Calculated properties

compound & symmetry & system & theory & atomic volume [Å3/atom] & observed \\
\hline
L12 Ni$_3$Mn & - & - & optB88-vdW & 11.1 & volume 11.60 Å³/atom (diffraction) \\
TiW & Cmmm & - & EAM (force field) & 16.8 & - \\
rock-salt TiC & #225 & - & DFT (PBE) & 10.1 & volume 10.13 Å³/atom (diffraction) \\
hexagonal VMoCo$_2$Sb$_4$ & #187 & - & DFT (LDA) & 17.4 & - \\
tetragonal Zr$_5$Te$_4$ & #87 & - & MACE-MPA-0 (machine-learned potential) & 25.6 & volume 24.74 Å³/atom (293 K, diffraction) \\
barringerite (Fe$_2$P) & - & - & SevenNet-l3i5 (machine-learned potential) & 11.2 & volume 11.42 Å³/atom (85 K, diffraction) \\
monoclinic Sn$_3$Cu$_2$Au & #8 & - & DFT (r2SCAN) & 20.1 & - \\
rhombohedral HgNa$_4$P$_2$ & #166 & - & DFT (r2SCAN) & 26.1 & volume 26.32 Å³/atom (diffraction) \\
trigonal Ge$_7$Si$_5$ & #156 & (10$\bar{1}$0) biaxial strain, ε = +3% & DFT (PBEsol) & 22.7 & - \\
trigonal Zn$_3$Se$_2$Te & #164 & - & PBE+D3(BJ) & 20.2 & - \\
cubic GaNi$_2$Mg & #225 & - & WC & 12.6 & - \\
Ti2IrNiSi2 & P21/m & - & PET-OMat-S (machine-learned potential) & 14.0 & - \\